Simulation summary

- In2AlAsSb2 (space group Imm2), ε_biax = -4.5% in the (001) plane: PBE cell volume per atom 30 A^3/atom
- Ba2MgOsO6 (space group Fm-3m), 3 GPa: r2SCAN cell volume per atom 13 A^3/atom
- Ba2SrTi3O9 (space group Pmm2), -0.5% uniaxial strain parallel to [100]: rigid-ion Morse (force field) (remark: doubtful) cell volume per atom 13 A^3/atom
- ZrSi5N8 (space group R-3m): PBE cell volume per atom 9 A^3/atom
- ZnTe (space group P63mc), -1% uniaxial strain along [0001]: Stillinger-Weber (force field) cell volume per atom 28 A^3/atom [experiment: unstrained ZnTe (F-43m): volume = 28.22 Å³/atom (diffraction)]
- Ti7NbN8 (space group C2/m): PET-OMAD-S (machine-learned potential) cell volume per atom 9 A^3/atom
- PbSiN2 (space group R3m): PBE+D3(BJ) cell volume per atom 15 A^3/atom
- Ag2Hg (space group P-6m2): PBE+D3(BJ) cell volume per atom 19 A^3/atom
- La2NiSiO6 (space group P-1): PBE cell volume per atom 11 A^3/atom
- kochkarite (PbBi4Te7), 4 GPa: GFN1-xTB (tight binding) cell volume per atom 29 A^3/atom
- TiSi2O6 (space group C222): LDA cell volume per atom 15 A^3/atom
- SnGeSi14 (space group P-4m2): PBEsol cell volume per atom 21 A^3/atom
- TiAg (space group Pm-3m): r2SCAN cell volume per atom 17 A^3/atom [experiment: TiAg (P4/mmm): volume = 17.17 Å³/atom (diffraction)]
- SnSiO4 (space group Pmn21), ε_biax = +0.5% in the (001) plane: vdW-DF-C09 cell volume per atom 10 A^3/atom
- Cs2TlVO4 (space group P21/m): PBE+U cell volume per atom 24 A^3/atom
- InSbSe3 (space group R3m): PBE+D3(BJ) cell volume per atom 26 A^3/atom
- platinum dioxide (PtO2) (space group Fm-3m): vdW-DF-cx cell volume per atom 10 A^3/atom
- W3MoS8 (space group P-6m2), 1.5 GPa: PBE+D3(BJ) cell volume per atom 17 A^3/atom
- Ta3AlC2 (space group P63/mmc): MACE-MPA-0 (machine-learned potential) cell volume per atom 13 A^3/atom [experiment: volume = 13.32 Å³/atom (293 K, diffraction)]
- CoNi3Si8 (space group Imma): LDA cell volume per atom 13 A^3/atom
- cubic perovskite PTO: PBE+U cell volume per atom 13 A^3/atom [experiment: PbTiO3 (P4mm): volume = 12.63 Å³/atom (diffraction)]
- yttrium phosphide (YP) (space group Fm-3m): PET-OMat-S (machine-learned potential) cell volume per atom 23 A^3/atom [experiment: volume = 22.69 Å³/atom (diffraction)]
- Y10Ge3Si3 (space group P-62m), -0.75% uniaxial strain parallel to [0001]: PET-OMAD-S (machine-learned potential) cell volume per atom 24 A^3/atom
- Mg3CdZn4O8 (space group Pm), ε_biax = +3% in the (001) plane: MACE-MPA-0+D3(BJ) (machine-learned potential) cell volume per atom 13 A^3/atom
- MgCu2-type CaAl2: LDA cell volume per atom 20 A^3/atom [experiment: volume = 21.49 Å³/atom (diffraction)]
- CaCoO3 (space group Pm-3m): MACE-MPA-0 (machine-learned potential) cell volume per atom 11 A^3/atom
- Ba2AsVO6 (space group P4/mmm): PBE cell volume per atom 13 A^3/atom
- Fe5Ni (space group Cmmm), +0.5% uniaxial strain along [100]: EAM (force field) cell volume per atom 12 A^3/atom
- MgCdS2 (space group P3m1), +3% uniaxial strain parallel to [11-20]: PBE cell volume per atom 25 A^3/atom
- W2MoCrN4 (space group Cm): PET-OMat-S (machine-learned potential) cell volume per atom 10 A^3/atom
- HfZr2TiO8 (space group C222), ε_biax = +3.6% in the (001) plane: SevenNet-0 (machine-learned potential) cell volume per atom 14 A^3/atom
- Cs3LuCl3Br3 (space group R3m), 0.5 GPa: PBEsol cell volume per atom 40 A^3/atom